Computed values

With PET-MAD-S 1.6 (machine-learned potential), we obtain for Sn₂GeSi (space group P3m1) (remark: without LO-TO splitting) a highest optical phonon frequency at Γ of 438 1/cm.

With r2SCAN meta-GGA, we obtain for Al₂PAs (space group R3̄m) (+2.4% biaxial strain parallel to (0001), zero out-of-plane strain) (remark: without LO-TO splitting) a highest optical phonon frequency at Γ of 339 1/cm.

Calculations on HfCu₂ (space group P6/mmm) (ε_biax = +0.75% in the (0001) plane) with GGA-PBEsol (remark: without LO-TO splitting) yield a highest optical phonon frequency at Γ of 237 1/cm.

With PET-OMAD-S (machine-learned potential), we obtain for CuO (space group P4₂/mmc) (remark: without LO-TO splitting) a highest optical phonon frequency at Γ of 528 1/cm. When CuO (monoclinic tenorite, C2/c) is measured, the highest zone-centre phonon is 633.5 cm⁻¹ (powder, in situ Raman).

Calculations on Cs₂AuH₅ (space group I4mm) with PET-OMat-S (machine-learned potential) (remark: without LO-TO splitting) yield a highest optical phonon frequency at Γ of 2003 1/cm.

With r2SCAN meta-GGA, we obtain for LuNi₄Sn (space group Cmmm) (remark: without LO-TO splitting) a highest optical phonon frequency at Γ of 329 1/cm.

With MACE-MPA-0 (machine-learned potential), we obtain for Co₂RuAl₃ (space group P4/mmm) (remark: without LO-TO splitting) a highest optical phonon frequency at Γ of 351 1/cm.

Calculations on YPtAs (space group P6₃mc) with HSE06 hybrid DFT (remark: without LO-TO splitting) yield a highest optical phonon frequency at Γ of 217 1/cm.

Calculations on AgInRuH6 (space group P312) with HSE06 hybrid DFT (remark: without LO-TO splitting) yield a highest optical phonon frequency at Γ of 1858 1/cm.

Calculations on Hf4Nb4MgIn (space group Cmmm) with PET-OMat-S (machine-learned potential) (remark: without LO-TO splitting) yield a highest optical phonon frequency at Γ of 242 1/cm.

Calculations on CsKRb2Mg4Bi4 (space group I4mm) with HSE06 hybrid DFT (remark: without LO-TO splitting) yield a highest optical phonon frequency at Γ of 245 1/cm.

With GGA-PBEsol, we obtain for AlPSSe₃ (space group P1) (remark: without LO-TO splitting) a highest optical phonon frequency at Γ of 502 1/cm.

Calculations on MgCd₅Te₆ (space group P3m1) with r2SCAN meta-GGA (remark: without LO-TO splitting) yield a highest optical phonon frequency at Γ of 262 1/cm.

With r2SCAN meta-GGA, we obtain for MnGa (space group Pm3̄m) (remark: without LO-TO splitting) a highest optical phonon frequency at Γ of 210 1/cm.

Calculations on CsLiSnBr₄Cl₂ (space group C2) (ε_biax = -2% in the (001) plane) with GGA-PBEsol (remark: without LO-TO splitting) yield a highest optical phonon frequency at Γ of 300 1/cm.

With SevenNet-0 (machine-learned potential), we obtain for Zr2AlN (space group R-3m) (on the lattice of Zr2InN) (remark: without LO-TO splitting) a highest optical phonon frequency at Γ of 377 1/cm.

Calculations on CoPt3O6 (space group Cmmm) with SevenNet-0 (machine-learned potential) (remark: not the ground state; without LO-TO splitting) yield a highest optical phonon frequency at Γ of 686 1/cm.

Calculations on SrSn2Bi (space group P4/mmm) with r2SCAN meta-GGA (remark: without LO-TO splitting) yield a highest optical phonon frequency at Γ of 137 1/cm.

Calculations on CuZnHgBO₄ (space group I4̄) with MACE-MPA-0 (machine-learned potential) (remark: without LO-TO splitting) yield a highest optical phonon frequency at Γ of 799 1/cm.

With HSE06 hybrid DFT, we obtain for Sr₂Ru₄Ge₂AsP (space group Amm2) (ε_biax = +2% in the (100) plane) (remark: without LO-TO splitting) a highest optical phonon frequency at Γ of 392 1/cm.

With PET-OMAD-S (machine-learned potential), we obtain for W₂TaAl (space group P4₂/mmc) (remark: without LO-TO splitting) a highest optical phonon frequency at Γ of 338 1/cm.

Calculations on Ba₄Ge₂SeS₇ (space group P1) with PET-OMat-S (machine-learned potential) (remark: without LO-TO splitting) yield a highest optical phonon frequency at Γ of 381 1/cm.

Calculations on Hg₂STe (space group R3m) with r2SCAN meta-GGA (remark: without LO-TO splitting) yield a highest optical phonon frequency at Γ of 235 1/cm.

With CHGNet 0.3.0 (machine-learned potential), we obtain for Sc2HfTaO (space group P4/mmm) (remark: without LO-TO splitting) a highest optical phonon frequency at Γ of 174 1/cm.